Simulation summary

## tetragonal Sn₄Al₄Au₈Sr₃Ba (space group No. 107)
GGA-PBEsol results
volume: 22.9 Å³/atom

## rhombohedral ZnCdSe₂ (space group No. 160)
r2SCAN meta-GGA results
volume: 25.7 Å³/atom

## tetragonal RuHfLa₂As₂O₂ (space group No. 115)
TM results
volume: 18.8 Å³/atom

## chalcopyrite AlAgTe₂
DFT-LDA results
volume: 29.1 Å³/atom
experiment: volume = 29.31 Å³/atom (diffraction)

## monoclinic Mg₂Ge₃O₈ (space group No. 12)
GGA-PBEsol results
volume: 10.4 Å³/atom

## monoclinic W₃La₂O₁₂ (space group No. 15)
r2SCAN meta-GGA results
volume: 15.2 Å³/atom

## hexagonal ZnCuBa₂ (space group No. 194)
WC results
volume: 34.3 Å³/atom

## MnFe2Ni (space group P-6m2)
r2SCAN meta-GGA results
remark: doubtful
volume: 12.2 Å³/atom

## KBa2SbO (space group C2/m)
r2SCAN meta-GGA results
volume: 30.8 Å³/atom

## orthorhombic Sc₃P₂ (space group No. 62)
r2SCAN meta-GGA results
volume: 18.9 Å³/atom

## orthorhombic Cu₃Y₃CdMg₂ (space group No. 38)
r2SCAN meta-GGA results
volume: 21.0 Å³/atom

## trigonal PtI₃ (space group No. 150)
GGA-PBEsol results
volume: 33.0 Å³/atom

## orthorhombic CdAg₂SiS₂Se₂ (space group No. 42)
r2SCAN meta-GGA results
volume: 23.9 Å³/atom

## Sc6BiSb2Se3 (space group C2/m)
GGA-PBEsol results
volume: 22.2 Å³/atom

## tetragonal RuLaGe (space group No. 129)
r2SCAN meta-GGA results
volume: 22.2 Å³/atom

## tetragonal Ni₃Ti₂Mg (space group No. 123)
MACE-MPA-0 (machine-learned potential) results
volume: 14.1 Å³/atom

## ScIBr (space group P21/m)
r²SCAN+D3(BJ) results
volume: 29.9 Å³/atom

## monoclinic AuPd₃W (space group No. 8)
r2SCAN meta-GGA results
volume: 15.3 Å³/atom

## tetragonal Ag₃AuSc₂ (space group No. 99)
r2SCAN meta-GGA results
volume: 18.5 Å³/atom

## beta-MoSi₂ (space group No. 180)
r2SCAN meta-GGA results
volume: 13.3 Å³/atom
experiment: MoSi2 (I4/mmm): volume = 13.42 Å³/atom (diffraction)

## β-CrRbCl₃
r²SCAN+rVV10 results
remark: not the ground state
volume: 25.9 Å³/atom

## monoclinic CrTa₂S₅Se (space group No. 8)
rVV10 results
volume: 19.8 Å³/atom

## monoclinic Al₂InTiN₄ (space group No. 6)
GGA-PBEsol results
volume: 12.1 Å³/atom

## monoclinic ZrHfS₂Te₂ (space group No. 10)
r²SCAN+D3(BJ) results
volume: 26.9 Å³/atom